Computed values

## MgAs₂P₂ (#14)
TPSS results
volume: 22 Å³/atom

## TaW₂MoP₄ (#38)
HSE12s results
volume: 14 Å³/atom

## Ti₃NbCu₂ (#123)
BEEF-vdW results
volume: 16 Å³/atom

## V4NiPd (P2/m)
DFT-PBEsol results
volume: 13 Å³/atom

## cristobalite-type GeO₂ (#92)
r2SCAN+D3(BJ)-ATM results
volume: 14 Å³/atom
experiment: GeO2 (P42/mnm): volume = 9.22 Å³/atom (diffraction)

## KZnSb (#129)
DFT-PBEsol results
volume: 28 Å³/atom
experiment: KZnSb (P63/mmc): volume = 31.24 Å³/atom (diffraction)

## Na₂CaMgAs₂ (#115)
PET-OMat-S (machine-learned potential) results
volume: 27 Å³/atom

## FrKCl₂ (#166)
mBEEF results
volume: 39 Å³/atom

## CaNbSbO₆ (#8)
DFT-PBEsol results
volume: 14 Å³/atom

## CaIrNiSi₂ (#119)
vdW-DF3-opt2 results
volume: 16 Å³/atom

## MgHfPtZn (#216), (001) in-plane biaxial strain of +1.5%
optB86b-vdW results
volume: 17 Å³/atom

## Ga₂AlB₂Sb₅ (#8)
DFT-r2SCAN results
volume: 24 Å³/atom

## Zr₃Te₂ (#139)
BEEF-vdW results
volume: 27 Å³/atom

## rock-salt ScSe (Fm-3m), -1% biaxial strain in the (001) plane
LAK results
volume: 21 Å³/atom
experiment: unstrained ScSe (Fm-3m): volume = 20.09 Å³/atom (diffraction)

## Fr₃CsPt₂H₄ (#38), (100) in-plane biaxial strain of -1.5%
HISS results
volume: 27 Å³/atom

## Ti₄Fe (#87), under an applied pressure of 12 GPa
AM05 results
volume: 14 Å³/atom

## AlB2-type ScB2 (P6/mmm), +0.8% biaxial strain in the (0001) plane
DFT-PBEsol results
volume: 10 Å³/atom
experiment: unstrained ScB2 (P6/mmm): volume = 10.08 Å³/atom (diffraction)

## WO₂ (#160)
SevenNet-0+D3(BJ) (machine-learned potential) results
volume: 14 Å³/atom
experiment: WO2 (P21/c): volume = 11.09 Å³/atom (diffraction)

## AuInAg₂ (#123)
PET-OMat-S (machine-learned potential) results
volume: 19 Å³/atom

## PtRhSi (#216)
DFT-r2SCAN results
volume: 15 Å³/atom

## LaY₅Mo₂O₁₂ (#1)
DFT-HSE06 results
volume: 14 Å³/atom

## CaYCu₄ (#216)
MACE-MPA-0 (machine-learned potential) results
volume: 17 Å³/atom

## spinel Ni₂GeO₄, under an applied pressure of 16 GPa
vdW-DF2 results
volume: 10 Å³/atom

## Ga₃TeSe₂ (#8), (001) in-plane biaxial strain of +0.5%
PET-OMAD-S+D3(BJ) (machine-learned potential) results
volume: 25 Å³/atom

## LaYGe₂ (#38)
SevenNet-l3i5 (machine-learned potential) results
volume: 25 Å³/atom

## W₅Mo₃ (#123)
EAM (force field) results
volume: 16 Å³/atom

## BaSrSn₄As₄ (#10)
rVV10 results
volume: 30 Å³/atom

## La₂Ag₂SiAl (#156)
DFT-r2SCAN results
volume: 25 Å³/atom

## Au₃CuAg₂ (#12)
DFT-r2SCAN results
volume: 16 Å³/atom

## Co₂Al₂Si (#164), uniaxial [0001] strain of +1%
DFT-HSE06 results
volume: 13 Å³/atom

## Ag₂TaNb₅O₁₆ (#1)
SevenNet-0 (machine-learned potential) results
volume: 13 Å³/atom

## β-GaN, (110) in-plane biaxial strain of -1%
r2SCAN+D3(BJ) results
volume: 11 Å³/atom
experiment: unstrained GaN (P63mc): volume = 11.52 Å³/atom (diffraction)